Calculated properties

| Formula | Space group | Case | Method | Result | experiment |
|---|---|---|---|---|---|
| CuAgCdGeS2Te2 | C2, #5 | - | evGW0@r²SCAN | calculated minimum direct energy gap 0.524 eV | - |
| FrScTe2 | P6_3/mmc, #194 | - | HSE06 | calculated minimum direct energy gap 1.970 eV; harmonic average of the effective mass of holes over crystal directions 0.370 m₀; Hill shear modulus 17.99 GPa; Young's modulus (Voigt–Reuss–Hill average) 45.18 GPa; second-order elastic constant C11 51.57 GPa; second-order elastic constant C12 18.92 GPa | - |
| rutile GeO2 | P42/mnm | +5.4% shear strain between [001] and [100] | HSE06 | calculated minimum direct energy gap 3.798 eV; energy difference ΔE with respect to the unstrained lattice 13.32 meV per atom; shearing stress (τ) 8.489 GPa | unstrained GeO2 (rutile, P42/mnm): band gap 4.68 eV (10 K, optical absorption) |
| BaCaTe2 | P4/mmm, #123 | - | M11 | calculated minimum direct energy gap 6.664 eV | - |
| AlSe | R-3m | - | LDA | calculated minimum direct energy gap 1.829 eV | - |
| Ga4P3As | P3m1, #156 | +1% biaxial strain in (11-20), no Poisson relaxation | PBEsol | calculated minimum direct energy gap 0.895 eV | - |
| C40 chromium disilicide | - | - | r²SCAN | calculated minimum direct energy gap 0.787 eV | smallest direct gap 0.67 eV (optical absorption) |
| BeCd3S2Se2 | R3m, #160 | +1% biaxial strain in (10-10), no Poisson relaxation | HSE06 | calculated minimum direct energy gap 1.732 eV | - |
| RbKMgH4 | I4mm | at 5 GPa | PBEsol | calculated minimum direct energy gap 3.618 eV | - |
| BeAg2TiS4 | I-42m, #121 | - | HSE06 | calculated minimum direct energy gap 2.278 eV | - |
| CsNaMgSe2 | I-4m2 | - | HSE06 | calculated minimum direct energy gap 3.220 eV; median optical excitation energy 6.866 eV | - |
| Sc2In3N5 | Imm2, #44 | - | TASK | calculated minimum direct energy gap 1.864 eV | - |
| CaBi2S4 | R-3m | - | mBEEF | calculated minimum direct energy gap 1.654 eV | - |
| TlTeS | P1, #1 | ε_biax = +2.25% in the (001) plane | HSE06 | calculated minimum direct energy gap 1.681 eV | - |
| Sr2CuO2Br | R-3m | - | HSE06 | calculated minimum direct energy gap 4.159 eV | - |
| GaRhF6 | R-3, #148 | - | N12 | calculated minimum direct energy gap 1.679 eV | - |